Computed values

Calculations on Ta$_2$MoWSi$_8$ in C222 with WC yield a density of states within about 0.4 eV of the Fermi level of 0.373 states/eV per atom.

With DFT (PBEsol), we obtain for AlNbO$_4$ in P2/c an energy of formation of -2.94 eV per atom.

With HSEsol, we obtain for SiGe$_3$O$_8$ in C2/m a computed band gap of 3.68 eV.

With GFN1-xTB (tight binding), we obtain for Ti$_4$CN$_3$ in C2/m (+2% biaxial strain in the (010) plane, other dimensions held) an energy relative to the unstrained cell of 13.23 meV/atom and a mean in-plane stress, positive in tension of 10.30 GPa.

With DFT (PBE), we obtain for SiSn in Fm-3m (+0.75% biaxial strain in the (001) plane) a volume of 22.9 Å³ per atom.

Calculations on InGa$_3$Sb$_4$ in Amm2 with DFT (PBE) (remark: without LO-TO splitting) yield a top optical phonon of 199 cm⁻¹.

Calculations on TaNb$_2$WRu$_2$ in P4mm (+0.75% biaxial strain in the (110) plane) with SevenNet-l3i5 (machine-learned potential) yield a volume of 16.6 Å³ per atom.

With PET-OMat-S (machine-learned potential), we obtain for Mn$_2$NiAuAs$_2$ in R3m a shear modulus (Hill average) of 20.49 GPa, a Young's modulus (Hill average) of 57.34 GPa, an elastic constant C11 of 122.8 GPa, an elastic constant C12 of 73.86 GPa, an elastic constant C13 of 82.68 GPa and an elastic constant C33 of 131.8 GPa.

With PET-OMAD-S+D3(BJ) (machine-learned potential), we obtain for rhombohedral LaGaO$_3$ in R-3c (-1.2% biaxial strain in the (0001) plane) an energy relative to the unstrained cell of 3.911 meV/atom and a mean in-plane stress, positive in tension of -4.513 GPa.

With DFT (PBEsol), we obtain for Pt$_3$NiSi$_4$ in Cmc2$_1$ an energy of formation of -0.70 eV per atom.

Calculations on CoCu in P2/m with vdW-DF-C09 yield a computed band gap of 0.00 eV.

With HSE06 hybrid DFT, we obtain for Ba$_2$YPaO$_6$ in Fm-3m a computed smallest direct gap of 5.597 eV.

Calculations on InAlP2 in P3m1 (+0.5% biaxial strain in the (0001) plane) with DFT (PBE) (remark: without LO-TO splitting) yield a top optical phonon of 420 cm⁻¹.

Calculations on In2B3N3P2 in Cm (at 5 GPa) with GLLB-SC yield a mean electron mass of 0.55 electron masses.

With PET-OMAD-S (machine-learned potential), we obtain for LuAu$_2$In in Fm-3m a volume of 19.8 Å³ per atom. Experimentally, it has a volume of 19.84 Å³/atom (diffraction).

With revPBE, we obtain for Ta2W3CN4 in Amm2 (remark: doubtful: it includes the strain energy of another functional's geometry) an energy of formation of -0.39 eV per atom.

With DFT-LDA, we obtain for HfZr$_3$O$_8$ in Amm2 (-0.75% biaxial strain in the (001) plane) (remark: doubtful: it includes the strain energy of another functional's geometry) an energy relative to the unstrained cell of -9.546 meV/atom.

Calculations on Sr$_2$Mn$_6$O$_{13}$ in C2/m with PBE+U yield a largest spin moment on one atom of 3.520 μB.

Calculations on S in C2/m with DFT (PBE) (remark: doubtful) yield a mean distance to the nearest neighbour of 2.273 Å, a lattice constant a of 7.112 Å, a lattice constant c of 4.823 Å, a β of the conventional cell of 102.2 ° and a mean distance from the S site to its 6 nearest neighbours of 2.798 Å.

Calculations on Ba$_2$Sn$_2$O$_5$S in Pmmm with DFT (PBE) yield a volume of 16.7 Å³ per atom.

With DFT (PBE), we obtain for VAl$_3$O$_6$ in R3 (-3% biaxial strain in the (0001) plane, other dimensions held) (remark: doubtful) an energy relative to the unstrained cell of 31.04 meV/atom.

Calculations on rock-salt NbC in Fm-3m with optB88-vdW (remark: without LO-TO splitting) yield a top optical phonon of 518 cm⁻¹. Experimentally, it has a zone-centre TO phonon of 17 THz (zone-centre optical mode, TO and LO not distinguished).

With PBE+SOC, we obtain for NiAgSi$_4$ in P4/mmm (at 6 GPa) a computed band gap of 0.00 eV.

Calculations on InSbSe$_3$ in R3m (+0.75% biaxial strain in the (0001) plane) with mBJ yield a mean electron mass of 0.22 electron masses.